Relaxed structures from a DFT study of As on O's site in SrBi2Ta2O9 (Cmc21)

They can include metastable forms and reference structures, such as a clean host or a free molecule. Learned potentials proposed many of the starting structures, and made any amorphous part.

A periodic cell (AsBi16O71Sr8Ta16, charge +6, net moment 1 μB), relaxed in DD-RSH-CAM with forces of up to 0.18 eV/Å left:
112
Lattice="0 0 -11.1166 0 11.1055 -5.5583 12.5713 -2.7764 0" pbc="T T T"
O 10.518 8.35 -15.471
O 1.742 8.315 -15.432
O 6.167 8.586 -15.09
O 8.673 4.486 -14.185
O 0.014 6.715 -14.088
O 3.929 7.237 -14.055
Ta 10.532 4.169 -13.986
Ta 2.037 6.903 -13.997
Sr 0.025 9.673 -14.009
Bi 5.1 4.265 -13.42
Bi 7.536 6.954 -13.432
Bi 4.677 9.26 -13.397
O 10.546 2.714 -12.713
O 2.049 5.474 -12.706
O 1.717 8.282 -12.664
O 10.479 8.261 -12.71
O 1.681 2.701 -12.643
O 10.876 5.502 -12.647
O 6.147 2.659 -12.348
O 6.424 5.504 -12.335
O 6.178 8.228 -12.344
Bi 4.561 1.474 -11.595
O 3.904 3.705 -11.457
O 8.672 1.06 -11.383
O 0.03 4.345 -11.291
O 3.886 9.223 -11.308
O 0.01 9.936 -11.328
Sr 12.564 -1.42 -11.218
Ta 10.531 1.368 -11.221
Ta 2.059 4.148 -11.212
O 8.684 6.48 -11.236
Sr 0.016 6.899 -11.229
Ta 10.578 6.928 -11.209
Ta 2.053 9.688 -11.209
Bi 7.301 -1.155 -10.743
Bi 7.767 4.636 -10.645
Bi 5.045 7.142 -10.622
O 2.053 -0.001 -9.913
O 10.893 0.001 -9.879
O 1.748 2.759 -9.867
O 10.532 2.806 -9.93
O 2.143 5.563 -9.922
O 10.964 5.572 -9.885
O 1.687 8.335 -9.867
O 10.537 8.352 -9.931
O 6.031 0.605 -9.759
O 6.331 5.645 -9.513
O 6.289 8.46 -9.524
O 3.953 1.654 -8.602
O 8.749 4.653 -8.607
O 8.693 -0.921 -8.505
O 0.039 1.124 -8.501
O 0.043 6.706 -8.55
O 3.952 7.309 -8.5
Ta 10.538 -1.418 -8.449
Ta 1.995 1.357 -8.443
Sr 0.035 4.172 -8.448
Ta 10.582 4.201 -8.443
Ta 2.048 6.965 -8.445
Sr 0.012 9.718 -8.421
As 5.579 1.302 -8.27
Bi 8.511 1.193 -8.078
O 6.149 2.859 -7.93
Bi 4.802 4.564 -7.895
Bi 4.942 9.405 -7.904
Bi 7.645 6.783 -7.784
O 10.584 2.751 -7.151
O 2.063 5.504 -7.165
O 10.509 8.279 -7.155
O 2.106 -0.073 -7.146
O 10.949 -0.053 -7.122
O 1.751 2.719 -7.096
O 10.939 5.524 -7.09
O 1.694 8.287 -7.093
O 5.626 0.253 -6.966
O 6.228 5.579 -6.747
O 6.334 8.333 -6.675
O 8.759 1.026 -5.986
O 3.982 3.967 -5.928
O 3.91 9.379 -5.851
O 8.684 6.527 -5.811
Sr 0.031 1.38 -5.67
Ta 2.129 4.15 -5.683
O 0.044 4.328 -5.736
Sr 0.029 6.906 -5.658
Ta 10.552 6.905 -5.651
O 12.567 7.139 -5.724
Ta 10.626 1.371 -5.623
Ta 2.061 9.675 -5.648
Bi 5.049 7.159 -5.108
Bi 7.63 4.435 -4.96
Bi 7.548 -1.172 -4.931
Bi 4.911 1.59 -4.743
O 2.101 0.006 -4.354
O 10.551 2.782 -4.359
O 2.073 5.555 -4.361
O 10.881 0 -4.315
O 1.878 2.758 -4.324
O 10.884 5.553 -4.316
O 6.303 0.206 -3.983
O 6.21 3.05 -3.96
O 6.401 5.844 -3.941
O 8.636 -1.068 -3.08
O 0.011 1.167 -3.008
Ta 10.496 -1.394 -2.876
Ta 1.967 1.369 -2.873
Sr 0.021 4.168 -2.866
O 3.958 1.575 -2.742
Bi 7.586 1.332 -2.188
O 2.017 -0.051 -1.568
O 10.875 -0.053 -1.552
O 6.207 -0.028 -1.226

A periodic cell (AsBi16O71Sr8Ta16, charge +5), relaxed in DD-RSH-CAM with forces of up to 0.14 eV/Å left:
112
Lattice="0 0 -11.1166 0 11.1055 -5.5583 12.5713 -2.7764 0" pbc="T T T"
O 1.715 8.323 -15.446
O 10.556 8.328 -15.45
O 6.201 8.579 -15.063
O 8.67 4.489 -14.224
O 12.538 3.989 -14.116
O 3.913 7.174 -14.148
Ta 10.534 4.151 -13.988
Ta 2.046 6.945 -14.026
Sr 12.544 6.865 -14.004
Bi 5.124 4.34 -13.711
Bi 7.632 6.837 -13.397
Bi 5.078 9.536 -13.335
O 10.569 2.71 -12.684
O 1.909 5.522 -12.705
O 10.51 8.24 -12.695
O 1.702 8.284 -12.655
O 6.121 2.712 -12.629
O 10.846 5.494 -12.648
O 6.391 5.46 -12.394
O 6.285 8.136 -12.277
O 3.842 3.871 -11.735
Bi 4.508 1.843 -11.644
O 8.639 1.066 -11.394
Sr 12.542 -1.408 -11.267
Ta 2.002 4.183 -11.26
O 8.659 6.396 -11.273
O 12.556 7.112 -11.284
O 3.931 9.312 -11.272
Ta 10.46 1.344 -11.212
Sr 12.561 4.112 -11.23
O 0.033 4.263 -11.214
Ta 10.554 6.906 -11.187
Ta 2.094 9.672 -11.236
Bi 7.318 -1.11 -10.735
Bi 7.615 4.557 -10.658
Bi 4.993 7.213 -10.71
O 2.138 -0.008 -9.906
O 10.813 -0.039 -9.858
O 1.962 2.71 -9.884
O 5.401 2.728 -9.877
O 10.528 2.773 -9.909
O 2.103 5.523 -9.924
O 10.929 5.537 -9.867
O 1.777 8.284 -9.865
O 10.453 8.33 -9.907
O 6.24 5.676 -9.553
O 6.166 8.484 -9.505
O 6.058 0.266 -9.233
As 5.037 1.608 -8.643
O 8.682 4.603 -8.624
O 0.064 1.151 -8.523
Ta 1.9 1.332 -8.459
O 0.024 6.67 -8.527
Ta 10.404 -1.416 -8.442
O 8.596 -1.09 -8.436
Sr 12.542 1.383 -8.436
Ta 10.479 4.159 -8.442
Ta 1.993 6.928 -8.434
O 3.964 6.905 -8.389
Sr 0.009 9.701 -8.441
Bi 4.784 4.87 -7.998
Bi 5.051 9.61 -7.866
Bi 7.664 6.934 -7.755
Bi 7.862 0.974 -7.699
O 5.999 2.303 -7.404
O 2.13 -0.088 -7.158
O 1.988 5.446 -7.161
O 10.858 -0.084 -7.118
O 1.845 2.686 -7.115
O 10.464 2.703 -7.144
O 10.908 5.491 -7.092
O 1.726 8.268 -7.098
O 10.54 8.277 -7.14
O 6.283 5.652 -6.797
O 6.442 -0.262 -6.672
O 6.415 8.439 -6.686
O 12.544 1.514 -5.782
O 3.949 4.025 -5.768
O 8.682 6.617 -5.839
O 3.936 9.314 -5.793
O 8.68 0.954 -5.716
Ta 2.128 4.144 -5.666
Sr 0.005 6.889 -5.66
Ta 10.575 6.913 -5.667
Ta 2.099 9.694 -5.672
O 0.022 9.919 -5.733
Sr 12.548 -1.417 -5.642
Ta 10.576 1.361 -5.639
Bi 7.679 4.478 -5.053
Bi 7.544 -1.215 -4.985
Bi 4.981 7.247 -5.028
Bi 4.98 1.593 -4.93
O 2.035 -0.017 -4.38
O 1.967 5.552 -4.351
O 10.873 -0.027 -4.301
O 1.724 2.75 -4.349
O 10.545 2.759 -4.349
O 10.85 5.55 -4.334
O 6.277 3.032 -4.168
O 6.425 5.803 -3.968
O 6.289 0.167 -3.896
O 0.003 1.123 -2.993
O 3.906 1.682 -3.018
Ta 10.465 -1.374 -2.867
O 8.639 -1.006 -2.88
Ta 1.977 1.366 -2.924
Sr 0.003 4.174 -2.902
Bi 7.578 1.276 -2.33
O 2.083 -0.076 -1.596
O 10.901 -0.042 -1.524
O 1.667 2.67 -1.542
O 6.225 0.005 -1.187

A periodic cell (AsBi16O71Sr8Ta16, charge +4, net moment 1 μB), relaxed in DD-RSH-CAM with forces of up to 0.17 eV/Å left:
112
Lattice="0 0 -11.1166 0 11.1055 -5.5583 12.5713 -2.7764 0" pbc="T T T"
O 10.535 8.342 -15.466
O 1.699 8.342 -15.444
O 6.295 8.417 -15.07
O 8.636 4.453 -14.221
O 12.532 3.977 -14.102
O 3.897 7.223 -14.148
Ta 10.496 4.137 -14.019
Sr 12.51 6.848 -14.013
Ta 2.036 6.947 -14.016
Bi 7.551 6.72 -13.457
Bi 5.077 9.52 -13.484
Bi 5.032 3.995 -13.367
O 1.706 2.738 -12.668
O 10.536 2.71 -12.709
O 1.973 5.52 -12.706
O 10.814 5.497 -12.671
O 1.682 8.297 -12.674
O 10.47 8.253 -12.707
O 6.226 2.512 -12.41
O 6.215 8.085 -12.372
O 6.348 5.382 -12.321
O 3.905 3.892 -11.48
O 8.694 0.961 -11.426
O 3.909 9.302 -11.374
Sr 12.553 -1.393 -11.303
Sr 12.551 4.125 -11.273
O 12.561 7.144 -11.346
Ta 2.081 9.714 -11.264
Ta 10.506 1.355 -11.22
Ta 2.088 4.175 -11.241
O 0.014 4.325 -11.239
O 8.654 6.411 -11.231
Ta 10.507 6.9 -11.219
Bi 5.099 1.189 -11.138
Bi 7.508 -1.326 -10.79
Bi 4.987 7.197 -10.802
Bi 7.54 4.533 -10.587
O 2.168 0.032 -9.903
O 10.87 -0.029 -9.867
O 1.841 2.752 -9.853
O 10.485 2.794 -9.92
O 2.116 5.575 -9.911
O 10.932 5.551 -9.884
O 1.706 8.339 -9.899
O 10.498 8.337 -9.926
O 6.284 0.017 -9.711
O 5.884 2.642 -9.664
O 6.172 8.487 -9.628
O 6.211 5.721 -9.508
O 8.673 4.629 -8.557
O 0.004 6.703 -8.551
Ta 10.426 -1.416 -8.459
O 8.62 -1.083 -8.546
O 0.043 1.098 -8.517
Ta 1.855 1.352 -8.473
Sr 12.555 1.42 -8.472
Ta 10.474 4.186 -8.457
Ta 1.931 7.011 -8.474
Sr 12.556 6.991 -8.469
O 3.906 7.294 -8.415
As 4.88 2.391 -8.294
Bi 7.737 0.956 -7.909
Bi 4.957 9.388 -7.929
Bi 4.576 5.111 -7.834
Bi 7.651 6.829 -7.788
O 2.152 -0.039 -7.165
O 10.52 2.734 -7.172
O 2.05 5.53 -7.194
O 10.562 8.299 -7.158
O 10.906 -0.079 -7.142
O 6.082 2.323 -7.076
O 1.791 2.714 -7.118
O 10.921 5.524 -7.107
O 1.644 8.325 -7.104
O 6.445 -0.327 -6.857
O 6.307 8.277 -6.764
O 6.304 5.559 -6.745
O 8.692 0.973 -5.913
O 3.918 4.125 -5.877
O 8.683 6.638 -5.855
O 0.004 4.337 -5.825
O 3.904 9.361 -5.826
Ta 10.534 1.36 -5.704
Sr 12.552 4.128 -5.66
Ta 2.066 4.159 -5.664
Ta 10.547 6.918 -5.682
Ta 2.073 9.701 -5.663
O 0.011 9.957 -5.697
Sr 12.56 -1.413 -5.623
Bi 7.551 -1.254 -5.081
Bi 7.541 4.335 -5.037
Bi 5.011 7.11 -4.969
Bi 5.001 1.486 -4.906
O 2.058 0.006 -4.381
O 10.523 2.76 -4.384
O 1.957 5.579 -4.364
O 10.873 0.003 -4.348
O 1.78 2.786 -4.347
O 10.84 5.55 -4.342
O 6.26 2.912 -4.086
O 6.369 0.142 -4.022
O 6.357 5.717 -3.953
O 8.664 -1.005 -2.971
O 0.02 1.184 -3.015
O 3.936 1.648 -2.994
Ta 10.502 -1.367 -2.901
Ta 2.05 1.381 -2.881
Sr 0.007 4.174 -2.892
Bi 7.684 1.166 -2.357
O 2.029 -0.036 -1.58
O 10.916 -0.034 -1.559
O 6.353 -0.132 -1.274

A periodic cell (AsBi16O71Sr8Ta16, charge +3), relaxed in DD-RSH-CAM with forces of up to 0.10 eV/Å left:
112
Lattice="0 0 -11.1166 0 11.1055 -5.5583 12.5713 -2.7764 0" pbc="T T T"
O 10.555 8.344 -15.463
O 1.686 8.336 -15.447
O 6.266 8.472 -15.093
O 3.896 7.245 -14.154
O 12.548 3.956 -14.098
O 8.662 4.487 -14.114
Ta 10.503 4.139 -14.003
Ta 2.037 6.945 -14.018
Sr 12.52 6.865 -14.016
Bi 5.063 9.499 -13.456
Bi 5.043 3.983 -13.415
Bi 7.573 6.694 -13.398
O 10.554 2.705 -12.698
O 2 5.521 -12.701
O 10.857 5.502 -12.663
O 1.673 8.299 -12.683
O 10.454 8.266 -12.714
O 6.231 2.505 -12.448
O 6.208 8.085 -12.361
O 6.349 5.347 -12.316
O 3.906 3.827 -11.502
O 8.7 0.945 -11.395
O 12.558 7.192 -11.382
Sr 12.565 -1.395 -11.296
Sr 12.546 4.11 -11.273
O 8.659 6.436 -11.27
O 3.878 9.267 -11.344
Ta 2.05 9.706 -11.257
Ta 10.511 1.347 -11.218
Ta 2.101 4.159 -11.247
O 0.028 4.322 -11.239
Ta 10.503 6.901 -11.226
Bi 5.118 1.236 -11.114
Bi 7.536 -1.281 -10.75
Bi 4.939 7.192 -10.746
Bi 7.467 4.465 -10.561
O 2.17 0.023 -9.909
O 10.896 -0.032 -9.869
O 1.836 2.752 -9.861
O 10.49 2.784 -9.918
O 2.131 5.571 -9.915
O 10.93 5.565 -9.89
O 10.502 8.338 -9.922
O 1.583 8.351 -9.926
O 6.314 0.064 -9.684
O 5.945 2.708 -9.714
O 6.172 8.502 -9.638
O 6.213 5.721 -9.461
O 8.629 -1.073 -8.584
O 12.563 3.919 -8.577
O 8.687 4.606 -8.578
O 3.807 7.511 -8.649
Ta 10.431 -1.407 -8.459
O 0.064 1.102 -8.513
Ta 1.893 1.347 -8.473
Sr 12.565 1.413 -8.474
Ta 10.495 4.179 -8.464
Ta 1.947 7.014 -8.496
Sr 12.546 6.99 -8.464
As 4.845 2.578 -8.342
Bi 7.665 1 -7.919
Bi 4.957 9.383 -7.949
Bi 7.668 6.776 -7.797
Bi 4.619 5.129 -7.642
O 2.173 -0.03 -7.162
O 10.528 2.741 -7.161
O 2.024 5.551 -7.173
O 10.897 -0.07 -7.137
O 6.043 2.282 -7.1
O 1.779 2.726 -7.129
O 10.918 5.523 -7.107
O 1.627 8.319 -7.111
O 10.555 8.294 -7.15
O 6.446 -0.341 -6.842
O 6.245 8.161 -6.812
O 6.499 5.371 -6.718
O 8.676 0.996 -5.901
O 12.562 1.56 -5.801
O 3.9 4.027 -5.819
O 8.699 6.628 -5.822
O 3.895 9.304 -5.828
Ta 10.509 1.365 -5.698
Sr 12.559 4.124 -5.669
Ta 2.036 4.152 -5.664
Ta 10.554 6.918 -5.673
Ta 2.074 9.688 -5.67
O 0.016 9.957 -5.705
Sr 12.546 -1.405 -5.633
Bi 7.54 -1.272 -5.098
Bi 5.014 1.512 -4.974
Bi 7.605 4.347 -5.029
Bi 5.034 7.125 -4.962
O 2.048 0.005 -4.373
O 10.502 2.767 -4.373
O 1.97 5.572 -4.362
O 10.856 0.005 -4.341
O 1.73 2.784 -4.347
O 10.855 5.543 -4.334
O 6.262 2.921 -4.112
O 6.384 0.156 -4.032
O 6.387 5.711 -3.953
O 8.661 -1.02 -2.963
O 0.013 1.178 -3.003
O 3.922 1.692 -3.025
Ta 10.5 -1.377 -2.898
Ta 2.058 1.383 -2.889
Sr 0.002 4.165 -2.888
Bi 7.664 1.139 -2.376
O 2.049 -0.036 -1.581
O 10.913 -0.037 -1.554
O 1.689 2.737 -1.557
O 6.367 -0.139 -1.236

A periodic cell (AsBi16O71Sr8Ta16, charge +2, net moment 1 μB), relaxed in DD-RSH-CAM with forces of up to 0.12 eV/Å left:
112
Lattice="0 0 -11.1166 0 11.1055 -5.5583 12.5713 -2.7764 0" pbc="T T T"
O 1.69 8.353 -15.471
O 10.485 8.381 -15.481
O 6.35 8.383 -15.075
O 12.555 3.978 -14.125
O 8.668 4.509 -14.064
O 3.895 7.291 -14.142
Ta 10.494 4.174 -14.003
Sr 12.537 6.889 -14.042
Ta 2.05 6.967 -14.037
Bi 7.54 6.755 -13.527
Bi 5.072 9.445 -13.419
Bi 5.082 3.989 -13.34
O 10.538 2.731 -12.713
O 1.995 5.533 -12.725
O 10.88 5.53 -12.668
O 1.668 8.32 -12.685
O 10.371 8.292 -12.717
O 6.231 2.537 -12.274
O 6.393 5.394 -12.334
O 6.27 8.105 -12.32
O 8.697 0.955 -11.396
O 3.889 3.888 -11.445
O 3.902 9.389 -11.412
Sr 12.54 -1.399 -11.332
Ta 2.077 4.177 -11.275
O 0 4.366 -11.284
O 8.679 6.418 -11.254
Sr 0.002 6.918 -11.253
O 12.519 7.194 -11.346
Ta 2.088 9.717 -11.269
Ta 10.51 1.377 -11.23
Ta 10.549 6.95 -11.244
Bi 5.02 1.187 -11.082
Bi 7.569 -1.249 -10.723
Bi 7.708 4.602 -10.692
Bi 5.046 7.068 -10.627
O 1.918 0.025 -9.955
O 10.89 0.003 -9.884
O 1.72 2.774 -9.886
O 10.496 2.813 -9.935
O 2.074 5.589 -9.94
O 10.923 5.579 -9.894
O 1.686 8.366 -9.918
O 10.473 8.369 -9.943
O 6.279 0.04 -9.767
O 6.219 8.493 -9.584
O 6.337 5.687 -9.546
O 5.449 2.404 -9.284
O 8.601 -0.932 -8.605
O 8.69 4.618 -8.582
O 3.912 7.335 -8.579
O 12.48 -1.663 -8.502
Ta 10.398 -1.356 -8.46
Ta 1.776 1.372 -8.527
Sr 12.542 1.463 -8.488
Ta 10.512 4.214 -8.468
O 0.018 6.738 -8.549
Ta 2.051 6.962 -8.488
Sr 0.009 9.753 -8.472
As 4.391 1.471 -8.157
Bi 4.992 9.456 -7.938
Bi 7.568 1.181 -7.798
Bi 7.632 6.856 -7.78
Bi 5.083 4.205 -7.614
O 2.004 -0.017 -7.178
O 10.532 2.754 -7.181
O 2.058 5.532 -7.177
O 10.539 8.322 -7.171
O 10.885 -0.038 -7.13
O 1.695 2.757 -7.142
O 10.884 5.538 -7.109
O 1.692 8.319 -7.123
O 6.421 -0.237 -6.775
O 6.257 8.251 -6.771
O 6.458 2.877 -6.62
O 6.377 5.576 -6.643
O 8.678 1.047 -5.92
O 8.675 6.696 -5.859
O 12.562 1.613 -5.789
O 3.924 3.967 -5.759
O 12.539 7.158 -5.779
O 3.9 9.467 -5.814
Ta 10.526 1.4 -5.703
Ta 2.047 4.179 -5.695
Sr 12.557 4.166 -5.688
Ta 10.53 6.952 -5.677
Ta 2.059 9.7 -5.712
Sr 12.562 -1.381 -5.648
Bi 7.555 -1.245 -5.081
Bi 7.591 4.292 -5.051
Bi 5.083 7.098 -5.052
Bi 5.111 1.609 -4.996
O 2.038 0.034 -4.398
O 10.854 0.039 -4.358
O 1.716 2.808 -4.36
O 10.484 2.809 -4.389
O 2.002 5.593 -4.385
O 10.83 5.581 -4.339
O 6.399 0.164 -4.026
O 6.341 5.696 -3.959
O 6.36 2.926 -3.905
O 12.565 -1.585 -3.028
O 8.667 -0.988 -2.98
O 3.917 1.703 -3.03
Ta 10.506 -1.352 -2.906
Ta 2.067 1.405 -2.926
Sr 0.001 4.199 -2.905
Bi 7.639 1.184 -2.338
O 2.016 -0.017 -1.614
O 10.912 -0.01 -1.571
O 1.689 2.757 -1.571
O 6.328 -0.134 -1.305

A periodic cell (AsBi16O71Sr8Ta16, charge +1), relaxed in DD-RSH-CAM with forces of up to 0.14 eV/Å left:
112
Lattice="0 0 -11.1166 0 11.1055 -5.5583 12.5713 -2.7764 0" pbc="T T T"
O 1.692 8.371 -15.465
O 10.503 8.382 -15.482
O 6.395 8.317 -15.115
O 3.893 7.226 -14.176
O 12.554 3.989 -14.119
Ta 10.484 4.19 -14.006
O 8.666 4.519 -14.05
Sr 12.546 6.918 -14.043
Ta 2.055 6.979 -14.044
Bi 7.524 6.76 -13.563
Bi 5.089 9.531 -13.427
Bi 5.074 3.957 -13.341
O 10.54 2.747 -12.707
O 1.686 2.773 -12.678
O 10.888 5.548 -12.666
O 1.989 5.552 -12.716
O 1.688 8.344 -12.687
O 10.397 8.307 -12.708
O 6.234 2.53 -12.266
O 6.387 5.389 -12.347
O 6.289 8.088 -12.313
O 8.706 0.965 -11.402
O 3.889 3.905 -11.423
O 3.916 9.457 -11.441
Sr 12.545 -1.393 -11.312
Ta 2.078 4.203 -11.275
O 0.001 4.388 -11.28
O 8.691 6.425 -11.262
Sr 0.011 6.94 -11.257
O 12.529 7.204 -11.338
Ta 2.096 9.741 -11.274
Ta 10.514 1.389 -11.234
Ta 10.55 6.957 -11.246
Bi 5.065 1.153 -11.008
Bi 7.602 -1.338 -10.739
Bi 7.711 4.603 -10.728
Bi 5.082 7.071 -10.687
O 1.902 0.049 -9.95
O 10.9 0.018 -9.883
O 1.718 2.804 -9.879
O 10.496 2.823 -9.93
O 2.068 5.606 -9.934
O 10.924 5.591 -9.893
O 1.705 8.384 -9.921
O 10.474 8.379 -9.937
O 6.339 -0.047 -9.756
O 6.355 5.707 -9.601
O 6.212 8.497 -9.597
O 5.58 2.357 -9.246
O 8.622 -0.98 -8.642
O 8.687 4.617 -8.584
O 3.911 7.35 -8.566
O 12.496 -1.644 -8.501
Ta 10.425 -1.347 -8.461
Ta 1.818 1.43 -8.513
Sr 12.531 1.488 -8.482
Ta 10.512 4.221 -8.47
O 0.014 6.764 -8.548
Ta 2.066 6.982 -8.481
Sr 0.015 9.757 -8.468
As 4.383 1.375 -8.132
Bi 4.99 9.44 -7.939
Bi 7.506 1.162 -7.847
Bi 7.595 6.782 -7.789
Bi 4.985 4.053 -7.659
O 1.999 0.026 -7.161
O 10.532 2.774 -7.174
O 2.046 5.548 -7.171
O 10.544 8.333 -7.162
O 10.873 -0.019 -7.127
O 1.615 2.798 -7.123
O 10.878 5.552 -7.111
O 1.698 8.336 -7.118
O 6.492 -0.317 -6.767
O 6.238 8.219 -6.784
O 6.36 5.5 -6.654
O 6.426 2.817 -6.604
O 8.667 1.067 -5.92
O 8.671 6.691 -5.853
O 12.539 1.645 -5.767
O 3.887 3.942 -5.752
O 12.538 7.159 -5.781
O 3.897 9.504 -5.807
Sr 12.55 -1.37 -5.654
Ta 10.496 1.412 -5.697
Ta 2.018 4.186 -5.692
Sr 12.556 4.183 -5.686
Ta 10.522 6.955 -5.68
Ta 2.059 9.727 -5.698
Bi 7.577 -1.274 -5.077
Bi 7.547 4.254 -5.099
Bi 5.079 7.048 -5.059
Bi 5.096 1.577 -4.998
O 2.042 0.047 -4.388
O 10.843 0.048 -4.352
O 10.466 2.821 -4.378
O 1.977 5.604 -4.381
O 1.688 2.82 -4.347
O 10.833 5.59 -4.336
O 6.412 0.151 -4.038
O 6.322 5.656 -3.965
O 6.331 2.913 -3.915
O 12.564 -1.581 -3.023
O 3.906 1.714 -3.025
Ta 10.509 -1.347 -2.898
O 8.673 -0.978 -2.943
Ta 2.056 1.421 -2.92
Sr 12.564 1.444 -2.908
Bi 7.635 1.166 -2.327
O 2.003 0.002 -1.606
O 10.926 0.002 -1.566
O 6.341 -0.156 -1.296

A periodic cell (AsBi16O71Sr8Ta16, net moment 1 μB), relaxed in DD-RSH-CAM with forces of up to 0.12 eV/Å left:
112
Lattice="0 0 -11.1166 0 11.1055 -5.5583 12.5713 -2.7764 0" pbc="T T T"
O 1.695 8.349 -15.462
O 10.463 8.359 -15.483
O 6.328 8.414 -15.168
O 3.889 7.232 -14.159
O 12.568 3.96 -14.138
Ta 10.473 4.181 -14.008
O 8.669 4.535 -14.002
Sr 12.528 6.901 -14.032
Ta 2.049 6.955 -14.04
Bi 5.099 4.066 -13.459
Bi 7.579 6.712 -13.423
Bi 5.05 9.493 -13.388
O 10.581 2.742 -12.709
O 2.009 5.512 -12.718
O 10.899 5.534 -12.665
O 1.666 8.293 -12.675
O 10.519 8.307 -12.713
O 6.29 2.619 -12.399
O 6.338 5.39 -12.323
O 6.281 8.106 -12.274
O 3.865 9.478 -11.474
O 8.697 1.04 -11.45
O 3.904 3.847 -11.392
O 8.664 6.599 -11.412
Sr 12.539 -1.399 -11.305
Ta 2.094 4.177 -11.266
O 0.008 4.357 -11.266
Ta 2.026 9.72 -11.268
Ta 10.514 1.383 -11.242
Sr 12.554 4.149 -11.239
Ta 10.496 6.937 -11.239
O 12.518 7.12 -11.239
Bi 5.224 1.559 -10.854
Bi 7.56 -1.28 -10.704
Bi 7.614 4.371 -10.597
Bi 5.093 7.068 -10.641
O 1.991 0.024 -9.937
O 10.843 0.008 -9.891
O 1.733 2.773 -9.882
O 10.49 2.798 -9.923
O 2.064 5.578 -9.928
O 10.811 5.567 -9.889
O 1.703 8.342 -9.907
O 10.467 8.374 -9.927
O 6.431 0.147 -9.714
O 6.299 2.964 -9.644
O 6.412 5.773 -9.582
O 6.191 8.528 -9.58
O 12.477 -1.644 -8.626
O 8.606 -1.041 -8.592
O 12.546 3.972 -8.571
Ta 10.413 -1.361 -8.461
Ta 1.788 1.39 -8.509
Sr 12.527 1.468 -8.483
Ta 10.493 4.19 -8.452
O 8.65 4.528 -8.55
Sr 12.558 6.947 -8.477
Ta 2.072 6.968 -8.476
O 3.894 7.319 -8.54
As 4.325 1.317 -8.059
Bi 5.005 9.544 -7.88
Bi 7.481 1.184 -7.844
Bi 5.056 3.962 -7.836
Bi 7.58 6.826 -7.81
O 10.518 2.742 -7.157
O 1.995 5.52 -7.172
O 10.545 8.31 -7.16
O 1.774 -0.046 -7.146
O 10.881 -0.036 -7.128
O 1.595 2.745 -7.133
O 10.87 5.529 -7.105
O 1.658 8.311 -7.115
O 6.453 -0.31 -6.751
O 6.252 8.249 -6.802
O 6.371 5.536 -6.666
O 6.467 2.858 -6.646
O 8.671 1.013 -5.854
O 12.535 1.615 -5.756
O 3.867 3.84 -5.848
O 8.67 6.678 -5.845
O 3.886 9.418 -5.84
Ta 10.491 1.386 -5.682
Ta 2.034 4.16 -5.705
Sr 12.558 4.152 -5.682
Ta 10.509 6.946 -5.673
O 12.545 7.165 -5.75
Ta 2.061 9.707 -5.699
Sr 12.527 -1.419 -5.649
Bi 7.503 4.313 -5.18
Bi 7.545 -1.267 -5.111
Bi 5.08 7.078 -5.081
Bi 5.054 1.574 -4.978
O 2.022 0.021 -4.383
O 1.675 2.792 -4.352
O 10.464 2.801 -4.365
O 2.02 5.565 -4.384
O 10.857 0.022 -4.334
O 10.834 5.567 -4.337
O 6.371 0.152 -4.026
O 6.264 2.954 -3.967
O 6.27 5.636 -3.955
O 3.897 1.673 -3.097
O 12.568 -1.609 -3.005
Ta 10.493 -1.365 -2.899
O 8.666 -0.986 -2.922
Ta 2.035 1.4 -2.922
Sr 12.568 1.426 -2.912
Bi 7.639 1.159 -2.363
O 2.016 -0.025 -1.607
O 10.923 -0.016 -1.56
O 1.697 2.749 -1.563
O 6.323 -0.095 -1.265
